Simulation summary

| Crystal | Symmetry | System | Functional | Remark | Result | experiment |
|---|---|---|---|---|---|---|
| ScIn2S4 | R-3m, no. 166 | - | r2SCAN+rVV10 | - | volume per atom 24 Å³/atom | - |
| Nd4GaTe3 | P2/c, no. 13 | - | r2SCAN+rVV10 | - | shear modulus G 34 GPa; Young's modulus (Y) 86 GPa | - |
| Mn6Co6Ga3Ge | R3m, no. 160 | - | DFT (r2SCAN) | - | shear modulus G 84 GPa; Young's modulus (Y) 211 GPa | - |
| rutile TaO2 | - | - | r2SCAN, from the Fermi surface | - | ⟨ħω_p⟩ 5.03 eV | - |
| CsNb4O6 | P4/mmm, no. 123 | - | DFT (r2SCAN) | - | magnetic moment 0.0 μ_B/atom | - |
| V4Mo2O13 | P1, no. 1 | - | r2SCAN+U | - | ΔH_f -2.2 eV per atom | - |
| (201) CoGa surface | P2_1, no. 4 | - | DFT (r2SCAN) | - | surface formation energy 1.6 J/m^2 | - |
| Al4SiC4 | P63mc | - | r2SCAN, quasi-harmonic to first order | - | r²SCAN orientation-averaged coefficient of linear thermal expansion at 300 K 4.7 ×10⁻⁶ K⁻¹; average linear thermal expansion coefficient from 300 to 1000 K calculated with r2SCAN 6.7 ×10⁻⁶ K⁻¹; r2SCAN Grüneisen parameter γ at 300 K 1.05; thermal pressure coefficient αK_T at 300 K calculated with r²SCAN 2.47 MPa/K | linear thermal expansion coefficient 6.2 10⁻⁶/K |
| alpha-La2S3 | - | - | strained cells' levels (r2SCAN, without spin-orbit coupling) | - | DP constant for holes 1.4 eV | - |
| KLa2NbO6 | P21/c | - | hybrid DFT (HSE06) | - | volume per atom 16 Å³/atom | - |
| Mn2FeWO6 | P1, no. 1 | - | Boltzmann equation in r2SCAN+U | - | relative contribution of phonon coherences to the lattice thermal conductivity at 300 K (BTE, r2SCAN+U) 14.35 %; mean phonon Γ/ω at 300 K (r2SCAN+U BTE) 4.14 % | - |
| Ca3Al3TaSi2O14 | P321 | - | hybrid DFT (HSE06) | - | calculated direct band gap 6.55 eV; bandgap calculated with spin–orbit coupling (SOC) 6.42 eV; mass density 4.01 g/cm3; signed distance to the hull of all other phases (positive above) 1 meV/atom | density 4.04 g/cm³ (langasite type, single crystal, 298 K) |
| Zr4GeTe3 | Pm-3m, no. 221 | - | DFT (r2SCAN) | - | magnetic moment 0.0 μ_B/atom | - |
| ordered Hf0.125Zr0.875 | Immm, no. 71 | - | r2SCAN, quasi-harmonic to first order | - | r²SCAN orientation-averaged coefficient of linear thermal expansion at 300 K 6.7 ×10⁻⁶ K⁻¹; average linear thermal expansion coefficient from 300 to 1000 K calculated with r2SCAN 6.9 ×10⁻⁶ K⁻¹; r2SCAN Grüneisen parameter γ at 300 K 1.07; thermal pressure coefficient αK_T at 300 K calculated with r²SCAN 1.90 MPa/K | - |
| La4MgMo2O12 | P-1, no. 2 | - | Boltzmann equation in r2SCAN+U | without scattering by spins | lattice thermal conductivity anisotropy κ_max/κ_min at 300 K (r2SCAN+U, BTE) 1.39; r2SCAN+U BTE phonon thermal conductivity κ_ph in the direction of poorest heat conduction at 300 K 1.91 W/m-K; r2SCAN+U direction-averaged lattice thermal conductivity κ_L at 300 K 2.40 W/m-K | - |
| ZrS3 | P2_1/m, no. 11 | - | DD-r2SCANH with spin-orbit coupling | - | lowest direct band-to-band transition energy minus band gap in DD-r2SCANH 0.08 eV | - |
| AuPb3 | Pm-3m, no. 221 | - | DFT (r2SCAN) | - | rms Fermi velocity 9.77 10⁵ m/s | - |
| CuZn2GaTe4 | I-42m, no. 121 | - | DFT (r2SCAN) | - | r2SCAN-BTE κ_l ∥ a at 300 K 12.27 W/m-K; b-axis κ_l at T = 300 K obtained by solving the BTE with the r²SCAN functional 12.27 W/m-K; κ_ph ∥ c (300 K, BTE, r2SCAN) 12.13 W/m-K; Λ at κ_cum/κ_L = 0.5 (r2SCAN phonon BTE, 300 K) 183.9 nm; r2SCAN-BTE orientationally averaged lattice thermal conductivity at 300 K in the isotopically pure limit 12.53 W/m-K; proportion of heat-carrying phonon scattering due to four-phonon interactions in an r2SCAN BTE calculation at 300 K 15.0 % | - |
| Tl4Bi | R-3m, no. 166 | - | DFT (r2SCAN) | - | magnetic moment 0.0 μ_B/atom | - |
| MnPdSO6 | P-31c, no. 163 | - | r2SCAN+U | - | magnetic moment 0.0 μ_B/atom | - |
| YMn6Sn4Ge2 | P6/mmm | - | DFT (r2SCAN) | - | volume per atom 18 Å³/atom | - |
| calcite-type GaBO3 | - | carriers: electrons | PBEsol, with HSE06's band energies | - | best-axis electron mobility from a full-matrix-element calculation 80 cm² V⁻¹ s⁻¹; basal-plane electron mobility (tetragonal, trigonal or hexagonal crystal) 80 cm² V⁻¹ s⁻¹; μ_e ∥ c in a uniaxial crystal 26 cm² V⁻¹ s⁻¹; weighted electron mobility μ(m*_DOS/m_e)^(3/2) 34 cm² V⁻¹ s⁻¹; electron momentum relaxation time 21 fs; magnitude of the thermoelectric power α for electron doping of 10¹⁸ cm⁻³ within that model 390 uV/K | - |
| CaLa4Mo2O12 | P-1, no. 2 | - | r2SCAN+U | - | volume per atom 15 Å³/atom | - |
| AgBiW2O8 | C2/m, no. 12 | gap: own, wavelength: 589, thickness: 500 | r2SCAN with independent particles and r2SCANh's gap, at long wavelengths | - | long-wavelength refractive index (IPA) 2.28; long-wavelength birefringence in the independent-particle approximation 0.108 | - |
| monazite-type LaAsO4 | P2_1/c, no. 14 | - | DFT (r2SCAN) | - | ΔH_f -2.6 eV per atom | formation enthalpy -1556.9 kJ/mol (298 K) |
| SrCaSi | Pnma, no. 62 | - | G0W0 from r2SCAN (with r2SCAN's spin-orbit coupling added) | - | calculated direct bandgap E_g,dir (G0W0 with SOC) 1.02 eV; calculated difference between the direct and fundamental band gaps (G0W0+SOC) 0.02 eV | - |
| HgAsP | P3m1, no. 156 | - | optB86b-vdW | - | ΔH_f 0.1 eV per atom | - |
| defect chalcopyrite CdIn2Te4 | - | - | DFT (r2SCAN) | - | shear modulus G 14 GPa; Young's modulus (Y) 35 GPa | - |
| SrCu2O2 | I41/amd | - | DD-r2SCANH with spin-orbit coupling | - | lowest direct band-to-band transition energy minus band gap in DD-r2SCANH 0.00 eV | - |
| Ca2MnAs2 | Ibam, no. 72 | - | r2SCAN+rVV10 | - | shear modulus G 28 GPa; Young's modulus (Y) 72 GPa | - |
| KBe2(BO3)F2 | R-3c, no. 167 | - | DFT (r2SCAN) | - | bulk elastic modulus 54 GPa | bulk modulus 31 GPa (synchrotron powder XRD to 10.2 GPa) |
| (111) Li3Au13 surface | Im-3m, no. 229 | - | DFT (r2SCAN) | - | surface formation energy 0.9 J/m^2 | - |